Lu5In3 (P63/mcm)
functional: DFT-PBEsol
lattice constant a: 8.758 Å
lattice constant c: 6.270 Å

PtTe (R-3m)
functional: rev-vdW-DF2
lattice constant a: 3.992 Å
lattice constant c: 20.193 Å
measured: a = 3.953, c = 19.794 Å (single crystal, 200 K, single-crystal X-ray diffraction)

orthorhombic lanthanum indium oxide
functional: DFT-HSE06
lattice constant a: 5.939 Å
lattice constant b: 8.240 Å
lattice constant c: 5.712 Å
measured: a = 5.722 Å (orthorhombic perovskite, a, setting, on the paper's own axes)

LaPt (Cmcm)
functional: rVV10
lattice constant a: 4.024 Å
lattice constant b: 11.309 Å
lattice constant c: 4.631 Å
measured: a = 3.974, b = 11.037, c = 4.558 Å (on the paper's own axes)

EuPd2Si2 (I4/mmm)
functional: PBE0
lattice constant a: 4.266 Å
lattice constant c: 9.884 Å
measured: a = 4.24, c = 9.863 Å (300 K, powder X-ray diffraction)

Co3S4 (Fd-3m)
functional: rev-vdW-DF2
lattice constant a: 9.255 Å
measured: a = 9.399 Å (cubic)

Na2CdGe2S6 (Cc)
functional: optB86b-vdW
lattice constant a: 7.266 Å
lattice constant b: 12.680 Å
lattice constant c: 11.600 Å
cell angle β: 98.55 degrees

chalcopyrite copper gallium ditelluride
functional: DFT-HSE06
lattice constant a: 6.064 Å
lattice constant c: 12.032 Å
measured: a = 6.013, c = 11.92 Å (chalcopyrite)

KEuSiS4 (P21)
functional: BLYP
lattice constant a: 6.799 Å
lattice constant b: 6.936 Å
lattice constant c: 8.860 Å
cell angle β: 105.88 degrees

orthorhombic heptachromium tricarbide
functional: HSE06+D3
lattice constant a: 4.728 Å
lattice constant b: 7.049 Å
lattice constant c: 12.587 Å
measured: a = 4.526, b = 7.01, c = 12.142 Å (diffraction, on the paper's own axes)

kyawthuite (bismuth antimonate)
functional: r2SCAN+D3
lattice constant a: 12.012 Å
lattice constant b: 4.904 Å
lattice constant c: 5.464 Å
cell angle β: 105.60 degrees
measured: b = 4.878 Å (single crystal, single-crystal XRD, on the paper's own axes)

wurtzite ZnO (P63mc)
functional: vdW-DF-cx
lattice constant a: 3.238 Å
lattice constant c: 5.233 Å
measured: a = 3.25, c = 5.19 Å (zincite)